According to HSE06@PBE, K4MgAsP in R3m has a calculated minimum direct energy gap of 1.184 eV. According to TM, WSe2 in P-6m2 (-1.5% biaxial strain in the (0001) plane) has a calculated VBM–CBM gap of 1.18 eV. When unstrained WSe2 (P63/mmc) is measured, the band gap is 1.2 eV (indirect). At the PBEsol+DMFT level, Cr2CdGeO6 in R3 (constrained to the CdCr2SnO6 lattice) shows a largest local d moment surviving at long times in the paramagnet of 2.955 μB and a largest instantaneous d-electron local moment of 3.083 μB. According to rVV10, BiAu4Hf4Sb3 in Fmm2 has an average DOS within approximately ±0.4 eV of the Fermi level of 0.558 states/eV per atom. At the PET-OMAD-S (machine-learned potential) level, strontium titanate (SrTiO3) in I4/m (+2% (001) biaxial strain, out-of-plane dimension fixed) shows an energy relative to the unstrained structure of 3.297 meV per atom and an average in-plane normal stress (+ tensile, − compressive) of 2.408 GPa. At the rVV10 level, C16H11BrO in P21/c shows a mean atomic volume of 10.3 A^3/atom. As measured, it has a volume of 10.64 Å³/atom (153 K, diffraction). At the HSE06 level, Zn2HgMgTe4 in C2 shows a calculated VBM–CBM gap of 1.71 eV. At the PBEsol+D3(BJ) level, PbCd5S3Se3 in P3m1 (constrained to the Cd5HgS3Se3 lattice) shows an electron effective mass m* of 0.20 m_e. At the r²SCAN level, Al6NiPtTi4 in Imm2 shows a longest Ti–neighbour distance in the first coordination sphere of 2.939 Å. According to PBEsol, GaLa2Te in Cmcm has an elastic-constant Debye temperature T_D of 221.3 K. At the PBEsol level, Co6Ir3MoNb2 in Pmmm (+2.4% (001) biaxial strain, out-of-plane dimension fixed) shows a calculated VBM–CBM gap of 0.00 eV. According to r²SCAN, Cd2Hg2STe3 in P3m1 (-0.5% biaxial strain in the (0001) plane) has a mean atomic volume of 32.7 A^3/atom. At the optB88-vdW level, 1T-NbSe2 in P-3m1 (+2.4% uniaxial strain along [1-100], other dimensions held) shows an average DOS within approximately ±0.2 eV of the Fermi level of 0.666 states/eV per atom and an average Fermi velocity of 4.076 10⁵ m/s. According to LDA, IrCoRhV in Pmmm (+1.6% biaxial strain parallel to (001)) has an average DOS within approximately ±0.2 eV of the Fermi level of 0.693 states/eV per atom and an average Fermi velocity of 3.860 10⁵ m/s. At the MACE-MPA-0 (machine-learned potential) level, RuNi3Cu4 in Cmm2 shows a polycrystalline shear modulus in the Voigt-Reuss-Hill approximation of 66.06 GPa, a Hill Young's modulus E_H of 174.7 GPa, a VRH Poisson's ratio of 0.322, a longitudinal sound speed in the polycrystalline material of 5.210 km s⁻¹, a polycrystalline transverse sound velocity of 2.670 km s⁻¹ and an elastic-constant Debye temperature T_D of 390.0 K. According to PBEsol, W4Pd5Pt3 in C2 has an average DOS within approximately ±0.4 eV of the Fermi level of 0.533 states/eV per atom.